DFT results

## FePd (Pm-3m)
DFT-PBEsol results
remark: not the ground state
net magnetic moment μ: 1.70 μB/atom
lab value: Fe0.5Pd0.5 (alloy, Fm-3m): saturation moment per atom 1.586 μB